| crystal | space group | case | functional | remark | E_vac − E_VBM [eV] | experiment |
|---|---|---|---|---|---|---|
| ZrP2S6(1 0 0) surface | P42/m, No. 84 | outermost layer P, subsurface 2 S, from the bulk band edges | r2SCAN meta-GGA | - | 6.31 | - |
| orthorhombic PbBr2(1 0 0) surface | - | outermost layer Br, subsurface Pb and Br, from the bulk band edges | r²SCAN+rVV10 | - | 7.22 | - |
| Y2SiO4S | Pbcm | (010) surface, ending in Y over 2 O, from the bulk band edges | HSE06 hybrid DFT | - | 4.86 | - |
| CuSnIrS4 | Imma | (100) surface, ending in Sn over S, from the bulk band edges | HSE06 hybrid DFT | - | 5.25 | - |
| Nd3UO6Cl3(11-20) surface | P63/m, No. 176 | outermost layer Cl, subsurface Cl, half a plane of Nd, 2 O and Nd, from the bulk band edges | r2SCAN meta-GGA | 4f levels left out | 6.12 | - |
| Mg3Nb2O8 | Cmce | (010) surface, ending in half a plane of MgO2 over 2 O, from the bulk band edges | r2SCAN meta-GGA | - | 7.70 | - |
| Ba3SrIrO6(10-11) surface | R-3c, No. 167 | outermost layer half a plane of Ba, subsurface O, from the bulk band edges | HSE06 hybrid DFT | The ionisation energy lies outside the usual range, so it may be wrong | 4.18 | - |
| Ca3Cu2O4Br2(0 0 1) surface | I4/mmm, No. 139 | outermost layer Br, subsurface Ca, from the bulk band edges | r²SCAN+rVV10 | - | 6.02 | - |
| Sr2RhRuO6(10-14) surface | R-3, No. 148 | outermost layer 2 O, subsurface Sr2RhRuO2, from the bulk band edges | HSE06 hybrid DFT | - | 6.17 | - |
| K2SrNb6Cl18(10-11) surface | R-3, No. 148 | outermost layer half a plane of Sr, subsurface Cl, from the bulk band edges | r2SCAN meta-GGA | - | 5.15 | - |
| ScVO4(0 0 1) surface | Cmcm, No. 63 | outermost layer half a plane of Sc, subsurface O, from the bulk band edges | r2SCAN meta-GGA | - | 6.93 | - |
| NiSi64(1 1 1) surface | P-43m, No. 215 | outermost layer 16 Si, subsurface 16 Si, 16 Si, 16 Si and Ni, from the bulk band edges | HSE06 hybrid DFT | - | 5.46 | - |
| AgGaTeSe(1 0 1) surface | I212121, No. 24 | outermost layer Te, subsurface Ga, from the bulk band edges | HSE06 hybrid DFT | - | 5.73 | - |
| ScCrN2(10-11) surface | R-3m, No. 166 | outermost layer half a plane of N, subsurface half a plane of Cr, half a plane of N and Sc, from the bulk band edges | HSE06 hybrid DFT | - | 5.48 | - |
| Sr6Pt(CN2)2N3(1 1 0) surface | P21212, No. 18 | outermost layer Sr, subsurface N, Sr, N and N, from the bulk band edges | r2SCAN meta-GGA | - | 2.12 | - |
| MgScRhO4 | Imma | (001) surface, ending in half a plane of Mg over Sc2O4, from the bulk band edges | HSE06 hybrid DFT | - | 4.94 | - |
| Mg2ScCr3S8 | R-3m | (01-12) surface, ending in half a plane of Mg over S, from the bulk band edges | HSE06 hybrid DFT | - | 6.52 | - |
| BaNdInO4(1 0 -1) surface | P21/c, No. 14 | outermost layer O, subsurface O and BaInO, from the bulk band edges | HSE06 hybrid DFT | 4f levels left out | 6.11 | - |
| tetragonal SrTiO3 | I4/mcm | (001) surface, ending in TiO2 over SrO, from the bulk band edges | r2SCAN meta-GGA | - | 6.64 | SrTiO3 (cubic perovskite, Pm-3m): ionisation energy = 7.5 eV ((001) face, photoelectron spectroscopy) |
| SrCaSn2O6(0 1 0) surface | Pmn21, No. 31 | outermost layer 2 O, subsurface Ca, from the bulk band edges | HSE06 hybrid DFT | - | 7.91 | - |
| Cu2CdGeTe2Se2(1 1 -1) surface | C2, No. 5 | outermost layer CdTeSe, subsurface Ge, from the bulk band edges | HSE06 hybrid DFT | - | 5.60 | - |
| MgZnS2(1 1 0) surface | Pna21, No. 33 | outermost layer ZnS, subsurface ZnS, from the bulk band edges | r2SCAN meta-GGA | - | 6.82 | - |
| SrCo(AsO4)(OH) | P212121, No. 19 | (0 1 0) surface, outermost layer O, subsurface H and 2 O, from the bulk band edges | r²SCAN+U | - | 6.22 | - |
| lammerite (Cu3(AsO4)2) | P21/c, No. 14 | (1 0 0) surface, outermost layer Cu, subsurface half a plane of O and O, from the bulk band edges | r2SCAN meta-GGA | - | 6.40 | - |